## antifluorite dimagnesium plumbide, [110] axis strained uniaxially by +2%
DFT (PBEsol) results
remark: without LO-TO splitting
ω_max(Γ): 208 cm⁻¹

## monoclinic Ag3 Co3 Sn2 (space group Pm, no. 6)
PET-OMat-S (machine-learned potential) results
remark: without LO-TO splitting
ω_max(Γ): 204 cm⁻¹

## tetragonal ordered Zn0.5Hg0.5S (space group P-4m2, no. 115)
PBEsol+D3(BJ) results
remark: without LO-TO splitting
ω_max(Γ): 312 cm⁻¹

## trigonal Al2 Ga1 Sb3 (space group P3m1, no. 156), under an applied pressure of 3 GPa
PET-OMat-S (machine-learned potential) results
remark: without LO-TO splitting
ω_max(Γ): 336 cm⁻¹

## cubic Ge1 Ru3 (space group Pm-3m, no. 221)
DFT (PBEsol) results
remark: without LO-TO splitting
ω_max(Γ): 214 cm⁻¹

## wurtzite aluminium arsenide (space group P6_3mc, no. 186), -3% biaxial strain parallel to (10-10), zero out-of-plane strain
SevenNet-l3i5+D3(BJ) (machine-learned potential) results
remark: without LO-TO splitting
ω_max(Γ): 388 cm⁻¹
experimental value: unstrained AlAs (zinc blende, F-43m): highest zone-centre phonon 363 cm⁻¹ (Raman)

## GaB2N3 (space group Imm2), +1.6% biaxial strain in the (001) plane
DFT (PBEsol) results
remark: without LO-TO splitting
ω_max(Γ): 934 cm⁻¹

## monoclinic Hf1 O5 W1 (space group Pm, no. 6)
SevenNet-0 (machine-learned potential) results
remark: without LO-TO splitting
ω_max(Γ): 864 cm⁻¹

## white tin (elemental tin), (001) in-plane biaxial strain of -1%
GFN1-xTB (tight binding) results
remark: without LO-TO splitting
ω_max(Γ): 219 cm⁻¹
experimental value: unstrained Sn (beta-Sn, body-centred tetragonal, I41/amd): highest zone-centre phonon 125.1 cm⁻¹ (300 K, Raman scattering)

## orthorhombic Mo1 Si6 W2 (space group C222, no. 21), (100) in-plane biaxial strain of +1.5%
DFT (PBEsol) results
remark: without LO-TO splitting
ω_max(Γ): 406 cm⁻¹

## hexagonal ordered Si0.5Ge0.5 (space group P6_3mc, no. 186), -4.5% biaxial strain parallel to (0001), zero out-of-plane strain
DFT-LDA results
remark: doubtful: differences from other cells or methods may come from unequal k-meshes, smearings or other settings; without LO-TO splitting
ω_max(Γ): 546 cm⁻¹
experimental value: Si0.5Ge0.5 (diamond-type random alloy, Fd-3m): highest zone-centre phonon 490 cm⁻¹ (film, 300 K, Raman scattering)

## ordered GaSe0.5S0.5, 2D sheet
r2SCAN meta-GGA results
remark: without LO-TO splitting
ω_max(Γ): 340 cm⁻¹

## zinc-blende cadmium monoxide, (001) in-plane biaxial strain of +1.5%
DFT (PBEsol) results
remark: without LO-TO splitting
ω_max(Γ): 343 cm⁻¹
experimental value: unstrained CdO (rocksalt, Fm-3m): highest zone-centre phonon 262 cm⁻¹ (infrared measurements)

## hcp iridium (space group P6_3/mmc, no. 194), (0001) in-plane biaxial strain of -3%
SevenNet-0 (machine-learned potential) results
remark: without LO-TO splitting
ω_max(Γ): 106 cm⁻¹

## hexagonal Al1 F1 Hf1 N2 (space group P-6m2, no. 187)
PET-MAD-S 1.6 (machine-learned potential) results
remark: without LO-TO splitting
ω_max(Γ): 871 cm⁻¹

## tantalum(IV) selenide (TaSe2), 2D sheet, uniaxially strained in-plane by -2%, normal to a shortest lattice vector
DFT (PBE) results
remark: without LO-TO splitting
ω_max(Γ): 257 cm⁻¹

## 1T-stannic selenide, [1-100] axis strained uniaxially by +1.5%
DFT-LDA results
remark: without LO-TO splitting
ω_max(Γ): 241 cm⁻¹

## rhombohedral ordered AlP0.5As0.5 (space group R3m, no. 160), [11-20] axis strained uniaxially by -1.5%
DFT (PBE) results
remark: without LO-TO splitting
ω_max(Γ): 410 cm⁻¹

## monoclinic B1 N5 Sc4 (space group C2/m, no. 12)
DFT (PBEsol) results
remark: without LO-TO splitting
ω_max(Γ): 678 cm⁻¹

## tetragonal ordered Sn0.1Si0.9 (space group I-4, no. 82)
PET-OMat-S (machine-learned potential) results
remark: without LO-TO splitting
ω_max(Γ): 492 cm⁻¹

## cubic dipalladium silicide (Pd2Si) (space group Fm-3m, no. 225)
DFT (PBE) results
remark: without LO-TO splitting
ω_max(Γ): 303 cm⁻¹

## B1 muriate of potash
rSCAN results
remark: without LO-TO splitting
ω_max(Γ): 149 cm⁻¹
experimental value: highest zone-centre phonon 145.4 cm⁻¹

## rutile-type tungsten(IV) oxide
r2SCAN meta-GGA results
remark: without LO-TO splitting
ω_max(Γ): 730 cm⁻¹

## zinc-blende gallium monophosphide
GFN1-xTB (tight binding) results
remark: without LO-TO splitting
ω_max(Γ): 300 cm⁻¹
experimental value: highest zone-centre phonon 364.8 cm⁻¹ (far-infrared ellipsometry)